Simulation summary

Within r2SCAN, NbMoSi₄ (space group No. 3) is found to have a volume of 13.9 Å³/atom. AlPuF₆ (space group No. 225) was studied in r²SCAN+U, where its volume equals 17.2 Å³/atom. Nb9Co4Ge (space group I4/mcm) was studied in r2SCAN, where its volume equals 15.6 Å³/atom. Ca₆SnGe₂ (space group No. 71) was studied in r2SCAN, where its volume equals 29.8 Å³/atom. Measurements on Cu2SnS3 (Cc) find a volume of 20.11 Å³/atom (diffraction). Cu₂SnS₃ (space group No. 36) was studied in r2SCAN, where its volume equals 20.0 Å³/atom. Within r2SCAN, Cu6AuSi2 (space group C2/m) is found to have a volume of 13.0 Å³/atom. Within r²SCAN+rVV10, Ba₂Ag₃SnSb₄ (space group No. 115) is found to have a volume of 28.4 Å³/atom. Within r²SCAN+rVV10, LuICl₂ (space group No. 12) is found to have a volume of 32.6 Å³/atom. Within r2SCAN, Y₂Mg₃In₃ (space group No. 47) is found to have a volume of 24.1 Å³/atom. Within r2SCAN, ordered SrAu₂Sn₀.₅Ge₁.₅ (space group No. 115) is found to have a volume of 22.4 Å³/atom. YScPdCu (space group No. 38) was studied in r2SCAN, where its volume equals 20.1 Å³/atom. Within r²SCAN+rVV10, AuRuF₆ (space group No. 12) is found to have a volume of 13.4 Å³/atom. Eu₂Si₂O₇ (space group No. 14) was studied in r2SCAN, where its volume equals 12.1 Å³/atom. When C36H38 (P-1) is measured, the volume is 8.83 Å³/atom (133 K, diffraction). Within r²SCAN+rVV10, C36H38 (space group P-1) is found to have a volume of 8.4 Å³/atom. Li₂Ag₂Al (space group No. 12) was studied in r2SCAN, where its volume equals 15.7 Å³/atom. HoZn₅ (space group No. 194) was studied in r2SCAN, where its volume equals 16.5 Å³/atom. Ca₂MgO₂Br₂ (space group No. 139) was studied in r²SCAN+rVV10, where its volume equals 18.3 Å³/atom. CoNiSb (space group No. 129) was studied in r2SCAN, where its volume equals 15.3 Å³/atom. Within r2SCAN, La₅YS₆ (space group No. 12) is found to have a volume of 24.8 Å³/atom. K₂MgCoF₆ (space group No. 123) was studied in r²SCAN+U, where its volume equals 13.0 Å³/atom. C₁₂H₁₁ClN₄O₄ (space group No. 2) was studied in r²SCAN+rVV10, where its volume equals 9.8 Å³/atom. Ta3Nb4Co6 (space group R-3m) was studied in r2SCAN, where its volume equals 14.3 Å³/atom. Within r2SCAN, LiYNiGe (space group No. 216) is found to have a volume of 15.4 Å³/atom. Pd₂SnSb (space group No. 51) was studied in r2SCAN, where its volume equals 20.3 Å³/atom. Within r2SCAN, AgTiTeO₆ (space group No. 15) is found to have a volume of 12.4 Å³/atom. Sr₂PbZrO₆ (space group No. 14) was studied in r2SCAN, where its volume equals 14.3 Å³/atom. RbNaTeO4 (space group P63) was studied in r2SCAN, where its volume equals 21.2 Å³/atom. K₃Ac₂PuO₆ (space group No. 12) was studied in r2SCAN, where its volume equals 19.2 Å³/atom. KZnMoF₆ (space group No. 74) was studied in r²SCAN+U, where its volume equals 16.7 Å³/atom. Within r2SCAN, FeNi4 (space group Immm) is found to have a volume of 10.8 Å³/atom. La2Mg4CoRh (space group Amm2) was studied in r2SCAN, where its volume equals 23.1 Å³/atom. Sr2Ni3RhAs4 (space group P-4m2) was studied in r2SCAN, where its volume equals 17.6 Å³/atom.